Computed values

We ran GGA-PBE on tetragonal Mn2GaAl2Pb (P4mm) (constrained to the Mn2GaAl2Ge lattice) and found that its near-Fermi-level density of states (DOS, window half-width ≈ 0.2 eV) is 0.304 states/eV per atom, its electron spin polarization in an energy window around EF is -10.28 % and its largest atomic spin magnetic moment is 1.963 Bohr magnetons.

When trigonal CrCoTe2 (P-3m1) is calculated with SevenNet-l3i5 (machine-learned potential) (remark: without LO-TO splitting), the highest-frequency Γ mode without LO–TO splitting is 209 1/cm.

We ran GGA-PBEsol on monoclinic InGaAl2As3Sb (P21) (under 6 GPa pressure) and found that its lattice constant a is 5.735 Å, its b lattice parameter is 5.724 Å, its cell parameter along the c axis is 11.46 Å, its ρ is 5.164 g/cm³, its average nearest-neighbor distance is 2.438 Å and its shortest Al nearest-neighbour distance is 2.390 Å.

We ran PET-OMat-S (machine-learned potential) on LiAgB2Si2 (P-3m1) and found that its elastic constant C11 is 223.9 GPa, its elastic constant C12 is 119.7 GPa, its elastic constant C13 is 16.20 GPa, its elastic constant C33 is 103.2 GPa and its elastic constant C44 is -86.82 GPa.

When tetragonal zinc tin antimonide (I-42d) is calculated with GGA-PBEsol (remark: without LO-TO splitting), the highest-frequency Γ mode without LO–TO splitting is 202 1/cm.

When trigonal In2AlAs3 (P3m1) (constrained to the In2AlSb3 lattice) is calculated with PET-OMat-S (machine-learned potential), the B0 is 16 GPa.

When orthorhombic FeCo2Ni4Zn (Pmm2) is calculated with MACE-MPA-0 (machine-learned potential) (remark: without LO-TO splitting), the highest-frequency Γ mode without LO–TO splitting is 259 1/cm.

When trigonal HgZnSe2 (P3m1) is calculated with GGA-PBEsol (remark: without LO-TO splitting), the highest-frequency Γ mode without LO–TO splitting is 207 1/cm.

When monoclinic Ga4InP3As2 (Cm) is calculated with GGA-PBEsol, the ρ is 4.788 g/cm³, the average nearest-neighbor distance is 2.393 Å, the lattice constant a is 13.15 Å, the b lattice parameter is 3.964 Å, the cell parameter along the c axis is 9.716 Å and the angle between the a and c axes of the conventional cell is 119.4 degrees.

When monoclinic LuInGaAlO6 (Cm) is calculated with GGA-PBEsol, the calculated lowest direct bandgap is 1.979 eV.

Measurements on Sb2Te3 (R-3m) find a volume of 31.24 Å³/atom (diffraction). When rhombohedral diantimony tritelluride (R-3m) is calculated with PET-MAD-S 1.6+D3(BJ) (machine-learned potential), the volume per atom is 32.9 Å3/atom.

Experiment gives unstrained GaN (wurtzite, P63mc) a band gap of 3.51 eV (2 K). We ran GGA-PBE on wurtzite GaN (P63mc) (+3.6% biaxial strain in the (0001) plane, other dimensions held) and found that its calculated lowest direct bandgap is 1.192 eV.